| compound | space group | theory | volume [Å³ per atom] | experiment |
|---|---|---|---|---|
| P4Se5 | Pna21 | r2SCAN+D4 | 27.0 | volume = 26.48 Å³/atom (diffraction) |